{"formula": "Cs2KLaCl6", "sg": "Fm-3m", "xc": "r²SCAN0", "volume per atom [Å³/atom]": 38}
{"formula": "CrHfN2", "sg": "R-3m", "xc": "DFT (r2SCAN)", "volume per atom [Å³/atom]": 10}
{"formula": "Li2NiTiO4", "sg": "I-4m2", "xc": "r²SCAN+U", "volume per atom [Å³/atom]": 9}
{"formula": "Zr5Os3O", "sg": "P63/mcm", "xc": "DFT (r2SCAN)", "volume per atom [Å³/atom]": 17}
{"formula": "Cs2CdTe2", "sg": "Ibam", "xc": "DFT (PBE)", "volume per atom [Å³/atom]": 48}
{"formula": "Ni2GaOF5", "sg": "I41md", "xc": "r²SCAN+U", "volume per atom [Å³/atom]": 11}
{"formula": "Ni2Hf3Ta2O13", "sg": "C2/m", "xc": "DFT (PBE)", "volume per atom [Å³/atom]": 13}
{"formula": "Rb2NiFeCl6", "sg": "P4/mmm", "xc": "r²SCAN+U+rVV10", "volume per atom [Å³/atom]": 23}
{"formula": "lithium monoboride", "sg": "C2/m", "xc": "DFT (r2SCAN)", "volume per atom [Å³/atom]": 11}
{"formula": "LiBaSi2BO7", "sg": "C2", "xc": "DFT (r2SCAN)", "volume per atom [Å³/atom]": 11}
{"formula": "KHgAs", "sg": "P63/mmc", "xc": "HSEsol", "volume per atom [Å³/atom]": 29, "expt.": "volume = 29.24 Å³/atom (diffraction)"}
{"formula": "Mn2HF3", "sg": "Cc", "xc": "r²SCAN+U", "volume per atom [Å³/atom]": 12}
{"formula": "barium zinc tantalum oxide", "sg": "P-3m1", "xc": "hybrid DFT (HSE06)", "volume per atom [Å³/atom]": 14}
{"formula": "Rb2NiH6", "sg": "Fm-3m", "xc": "r²SCAN+rVV10", "volume per atom [Å³/atom]": 16}
{"formula": "Sr6La2NiC", "sg": "P-3m1", "case": "no spin", "xc": "DFT (r2SCAN)", "volume per atom [Å³/atom]": 41}
{"formula": "ReOCl4", "sg": "I4", "xc": "r²SCAN+rVV10", "volume per atom [Å³/atom]": 23}
{"formula": "LiSnF3", "sg": "R3m", "xc": "r²SCAN+rVV10", "volume per atom [Å³/atom]": 13}
{"formula": "cadmium metastannate", "sg": "Pnma", "xc": "DFT (r2SCAN)", "volume per atom [Å³/atom]": 12}
{"formula": "RbK2VO4", "sg": "Cc", "xc": "DFT (r2SCAN)", "volume per atom [Å³/atom]": 19}
{"formula": "Ba5La3As6", "sg": "P1", "case": "no spin", "xc": "DFT (r2SCAN)", "volume per atom [Å³/atom]": 33}
{"formula": "MnTa3O5", "sg": "P-1", "xc": "r²SCAN+U", "volume per atom [Å³/atom]": 12}
{"formula": "FeCoOsSi", "sg": "F-43m", "xc": "DFT (r2SCAN)", "volume per atom [Å³/atom]": 12}
{"formula": "NaLiN2", "sg": "P6_3/mmc", "xc": "DFT (r2SCAN)", "volume per atom [Å³/atom]": 11}
{"formula": "potassium palladium(II) chloride", "sg": "P4/mmm", "xc": "DFT (PBE)", "volume per atom [Å³/atom]": 31, "expt.": "volume = 28.77 Å³/atom (diffraction)"}
{"formula": "Zr3Te", "sg": "I-4", "xc": "DFT (r2SCAN)", "volume per atom [Å³/atom]": 23}
{"formula": "RhPS4", "sg": "C2/m", "xc": "DFT (PBE)", "volume per atom [Å³/atom]": 24}
{"formula": "Sr5Al9", "sg": "R-3m", "xc": "DFT (r2SCAN)", "volume per atom [Å³/atom]": 25, "expt.": "volume = 25.47 Å³/atom (diffraction)"}
{"formula": "BiCdO2F", "sg": "P21/m", "xc": "DFT (r2SCAN)", "volume per atom [Å³/atom]": 16}
{"formula": "Hg3Te2Se", "sg": "C2", "xc": "r²SCAN+rVV10", "volume per atom [Å³/atom]": 29}
{"formula": "Mn2AsO6", "sg": "P1", "xc": "r²SCAN+U", "volume per atom [Å³/atom]": 11}
{"formula": "Rb2LiLu(BO3)2", "sg": "P-3m1", "xc": "hybrid DFT (HSE06)", "volume per atom [Å³/atom]": 13}
{"formula": "BaBi2F8", "sg": "P1", "xc": "DFT (PBE)", "volume per atom [Å³/atom]": 16}